DFT results

Q: What does r²SCAN give for Pd4Au (space group Immm)?
A: The crystallographic density D_x is 13.37 g/cm3, the formation energy with respect to competing phases is 13 meV per atom, the atomization energy per atom is 4.00 eV atom⁻¹ and the electronic DOS g(E_F) is 1.26 per eV per atom.

Q: What does r²SCAN give for C2N2O2Sr (space group R3c, #161)?
A: The ΔH_f is -1.37 eV atom⁻¹.

Task: estimate the HSE06 result for Ba2GeTe4 (space group P21/m, #11).
Answer: net magnetic moment μ 0.00 μ_B/atom

Q: What does r²SCAN give for wurtzite MnSe?
A: The net magnetic moment μ is 0.00 μ_B/atom.

Task: estimate the r²SCAN result for BaPb (space group Cmcm, #63).
Answer: net magnetic moment μ 0.00 μ_B/atom

Task: estimate the HSE06 result for sanmartinite (O4WZn).
Answer: a-axis lattice thermal conductivity at 300 K (BTE, HSE06) 3.58 W m-1 K-1, b-axis lattice thermal conductivity at 300 K (HSE06, phonon BTE) 1.94 W m-1 K-1, κ_L,c (300 K, BTE, HSE06) 5.44 W m-1 K-1, HSE06 BTE mean free path Λ_50 at 50% thermal conductivity accumulation at 300 K 8.2 nm, orientation-averaged phonon thermal conductivity at 300 K excluding phonon-isotope scattering (BTE with the HSE06 hybrid functional) 3.67 W m-1 K-1 and four-phonon scattering fraction for heat-carrying phonons at 300 K (BTE, HSE06) 11.2 %
When it is measured, the thermal conductivity is 3.17 W/(m K) (along b, 300 K, steady-state longitudinal heat flow) and the thermal conductivity is 4.54 W/(m K) (along c, 300 K, steady-state longitudinal heat flow).

Q: What does derived from Berry phases for the Born charges (r²SCAN+U) give for double perovskite NiO6Sr2W (space group I4/m, #87)?
A: The maximum principal value of the tungsten Born effective charge tensor is 7.37 e.

Task: estimate the r²SCAN result for the (10-14) surface plane of Cd2HgO3 (space group R-3m, #166).
Answer: ionization energy 5.17 eV

Q: What does derived from AMSET without the carriers' screening of phonons (r²SCAN's bands fitted to HSE06's, with spin-orbit coupling), and from the phonons' Boltzmann equation (r²SCAN+rVV10) give for Cs2Se3Sn (space group C2/m, #12)?
A: The maximum n-type thermoelectric figure of merit at 900 K (κ_L scaled from 300 K) is 0.521.

Q: What does r²SCAN+rVV10 give for orthorhombic Sb2Se3?
A: The elastic shear modulus is 14 GPa and the Young's modulus is 36 GPa.

Task: estimate the r²SCAN+rVV10 result for the (001) surface plane of BiO2 (space group C2/c, #15).
Answer: surface energy σ 1.01 J/m2

Q: What does HSE06 give for Na2Ni3O5 (space group P-1, #2)?
A: The maximum local moment m_max is 1.65 μB, the saturation magnetization is 0.00 T and the magnetic energy difference ΔE = E_other − E_FM (lowest-energy other order) is -30 meV per magnetic atom.